Task: estimate the PBEsol result for rutile vanadium dioxide (-2% equibiaxial strain in (001)) (remark: doubtful).
Answer: energy relative to the unstrained cell 11.59 meV/atom

Task: estimate the PBEsol result for beta-dimolybdenum nitride (-1% equibiaxial strain in (001)).
Answer: density of states within about 0.2 eV of the Fermi level 0.676 states/eV per atom, energy relative to the unstrained cell 4.245 meV/atom and mean in-plane stress, positive in tension -6.004 GPa

Q: What does HSE03 give for SrPbZr2O6 [I-42m, tetragonal] (+3% equibiaxial strain in (001), other strain components zero)?
A: The calculated band gap is 4.26 eV.

Task: estimate the PBEsol result for In2BP2As [Imm2, orthorhombic].
Answer: lowest optical phonon at the zone centre (negative if imaginary) 62.43 cm⁻¹

Q: What does LDA give for tungsten disulphide (WS2) [P6_3/mmc, hexagonal]?
A: The hole mass (harmonic mean over directions) is 0.637 m_e.
Measurements on WS2 (single layer, P63/mmc) find a hole mass of 0.4 m_e (monolayer, film, 110 K, ARPES).

Task: estimate the PBEsol result for C15 TaV2 (+1.6% strain along [111], no Poisson relaxation).
Answer: density of states within about 0.2 eV of the Fermi level 1.308 states/eV per atom, energy relative to the unstrained cell 2.698 meV/atom and uniaxial stress, positive in tension 3.937 GPa

Task: estimate the rev-vdW-DF2 result for TiHfCN [Cm] (remark: doubtful: it includes the strain energy of another functional's geometry).
Answer: formation energy -1.48 eV/atom

Q: What does PBEsol give for Cu2InScO4 [C2/m]?
A: The calculated band gap is 1.19 eV.